C54 TiSi2, (010)-oriented surface, 10.3 Å thick layer
functional: LDA
vacuum work function: 4.84 eV
measured: TiSi2 (Fddd): work function = 4 eV (approximate mid-value of reported values)

Ru, (0001)-oriented surface, 6.4 Å thick layer
functional: r2SCAN
vacuum work function: 4.94 eV
measured: work function = 5.4 eV ((0001) face)

MoCrRe2O12, 2D form
functional: AM05
remark: doubtful
vacuum work function: 6.66 eV

MgCdZn2O4 in Amm2, (010) surface, 8.0 Å film
functional: PBE
vacuum work function: 4.99 eV

L12 Pd3Ti in Pm-3m, (111)-oriented surface, 4.5 Å thick layer
functional: PBE
vacuum work function: 4.79 eV

GaN in R-3m, (11-20)-oriented surface, 4.7 Å thick layer
functional: PBE+D3(BJ)
vacuum work function: 4.12 eV
measured: GaN (P63mc): work function = 4.1 eV

MoWNb in Fmm2, (010)-oriented surface, 4.5 Å thick layer
functional: PBE
vacuum work function: 4.68 eV

NiAs-type AlAs in P63/mmc, (11-20) surface, 5.6 Å film
functional: PBEsol
vacuum work function: 5.20 eV

Ta2AsP, (010)-oriented film, ~8 Å thick ({100} of the parent tetragonal lattice)
functional: LDA
vacuum work function: 4.94 eV

Ni2Mn, (110)-oriented film, approximately 8 Å thick, with Fe on the outermost Ni sites
functional: PBEsol
vacuum work function: 4.54 eV

rock-salt YAs in Fm-3m, (001) surface, 8.7 Å film
functional: PBE
vacuum work function: 3.74 eV

Heusler TiCo2Sn in Fm-3m, (110) surface, 6.4 Å film
functional: PBE
vacuum work function: 4.03 eV

ZrN in P6_3/mmc, (10-10)-oriented surface, 5.5 Å thick layer
functional: PBE+rVV10L
vacuum work function: 3.88 eV
measured: ZrN (Fm-3m): work function = 3.9 eV

TiVSi4 in Amm2, (010) surface, 6.9 Å film
functional: PW91
vacuum work function: 4.52 eV

Ru2NbTi in Fm-3m, (110)-oriented surface, 8.8 Å thick layer
functional: r2SCAN
vacuum work function: 4.54 eV

RhCo2 in Immm, (001) surface, 15.4 Å film
functional: PBEsol
vacuum work function: 4.49 eV

Ge2CrWTe6, sheet
functional: PBEsol
vacuum work function: 4.56 eV

Bi, (11-20)-oriented film, thickness: approx. 12 Å
functional: PBE
vacuum work function: 4.23 eV

Pb2W in P6_222, (0001)-oriented surface, 12.7 Å thick layer
functional: LDA
vacuum work function: 4.25 eV

AlGa2AsSb2, (010)-oriented film, ~9 Å thick ({100} of the parent tetragonal lattice), outermost As replaced by N
functional: TPSS
vacuum work function: 4.55 eV

RuPd4AlI2 in I4/mmm, sheet, 2 layers
functional: PBE
vacuum work function: 4.61 eV

Nb2VCN2 in I4/mmm, (001) surface, 6.7 Å film
functional: PBE
vacuum work function: 3.01 eV

TaNbC, (11-20) film, about 9 Å thick, with W for the outermost Ta
functional: PBE
vacuum work function: 3.74 eV

AlCrMo in I4mm, (110)-oriented surface, 11.0 Å thick layer
functional: PBE
remark: doubtful
vacuum work function: 4.80 eV

NbSiC2 in P63mc, (10-10) surface, 13.7 Å film
functional: PBEsol
vacuum work function: 3.48 eV

Ni2GeSi in Pmn2_1, (100)-oriented surface, 10.1 Å thick layer
functional: PBE
vacuum work function: 4.71 eV

TiWAl4 in Amm2, (010) surface, 3.9 Å film
functional: PBE
vacuum work function: 4.29 eV

NiVHfSi2 in I-4m2, (100)-oriented surface, 7.5 Å thick layer
functional: PBEsol
vacuum work function: 4.35 eV

Ta3CN2 in Amm2, (010) surface, 13.8 Å film
functional: PBE
vacuum work function: 4.43 eV

ZrHfSi2, (100)-oriented film, thickness ≈ 11 Å, indices referred to the ordered cell, Ta substituted for the outermost Zr
functional: PBE
vacuum work function: 4.13 eV

CrB-type CaSi, (001)-oriented surface, 5.8 Å thick layer
functional: r2SCAN
vacuum work function: 3.55 eV

delta-Ni2Al3 in P-3m1, (0001)-oriented surface, 4.9 Å thick layer
functional: PW91
vacuum work function: 4.24 eV